DFT results

compound & symmetry & system & functional & remark & result & measured \\
\hline
TiTa2ZnC2 & #194 & - & r2SCAN & - & density 10.65 g/cm³; energy above competing phases 67 meV/atom; cohesive energy 6.86 eV/atom; states at Fermi level 0.39 per eV per atom & - \\
BaAc2Al2TiO9 & #156 & - & r2SCAN & - & volume 12 Å³/atom & - \\
GdNi3 & #194 & - & r2SCAN & - & density 9.70 g/cm³; energy above competing phases -3 meV/atom; cohesive energy 4.82 eV/atom; states at Fermi level 0.74 per eV per atom & - \\
Mn2ThU7N16 & #123 & - & r2SCAN & - & largest atomic moment 2.48 μB; magnetisation 0.00 T; size of the spin polarisation at Fermi level 0.00 % & - \\
Ti3V2Ge3 & #193 & - & r2SCAN & - & density 6.35 g/cm³; cohesive energy 5.06 eV/atom; states at Fermi level 0.426 per eV per atom & - \\
ScWC2 & #194 & (11-28) surface plane & r2SCAN & - & work function 4.0 eV & - \\
Mg2InAl3Te4Se4 & #1 & - & r2SCAN+rVV10 & - & volume 29 Å³/atom & - \\
InNb3O8 & #63 & (010) surface plane, against: water & HSE06, as a correction to r2SCAN & the crystal distorts in a learned potential & ionisation energy by HSE06 6.09 eV; electron affinity by HSE06 3.69 eV & - \\
CdGa2GeN4 & #121 & - & r2SCAN & - & density 6.46 g/cm³; energy above competing phases 48 meV/atom & - \\
Na3NiHfV3O12 & #206 & - & HSE06 & - & calculated least direct gap 4.36 eV & - \\
Zn3WO6 & #15 & - & r2SCAN+rVV10 & - & formation energy -1.9 eV/atom & - \\
Ti2Mo2Al & #166 & - & r2SCAN & - & magnetic moment 0.0 μB/atom & - \\
NaMn7Ir6As & #129 & - & r2SCAN & - & largest atomic moment 3.74 μB; magnetisation 0.00 T; size of the spin polarisation at Fermi level 0.00 %; lead of parallel spins over the best other order -203 meV per magnetic atom & - \\
CaGa2Te4 & #166 & - & HSE06+D3 & - & formation energy -0.7 eV/atom & - \\
YBiS3 & Pnma & - & r2SCAN+rVV10 & - & calculated band gap 2.3 eV & - \\
SmFeC2 & #38 & - & r2SCAN & - & formation energy -0.3 eV/atom & - \\
La2Ru2Sn & #15 & - & r2SCAN & - & formation energy -0.5 eV/atom & - \\
BeIn2SiS4 & P2/c & - & HSE06 & - & calculated band gap 2.2 eV & - \\
CeB4 & #127 & - & PBEsol & - & volume 10 Å³/atom & volume = 10.64 Å³/atom (diffraction) \\
NaLi5Ni6Sn6 & #11 & - & r2SCAN & - & formation energy -0.3 eV/atom & - \\
KGa2Mo6N9 & #187 & - & r2SCAN & - & shear modulus 145 GPa; Young's modulus 362 GPa & - \\
Sr4ScAlO6Cl2 & Pmma & - & r2SCAN+rVV10 & - & density 4.47 g/cm³; energy above competing phases -8 meV/atom; cohesive energy 5.84 eV/atom & - \\
PdSbAs & #198 & point defect H_i & r2SCAN+rVV10 & - & binding energy of one added H atom -0.65 eV; volume that one added H atom takes up 8.6 Å³; change of the cell's net moment with one H atom added 0.00 μB & - \\
CaRu2O6 & #162 & - & r2SCAN & - & bulk modulus 111 GPa & - \\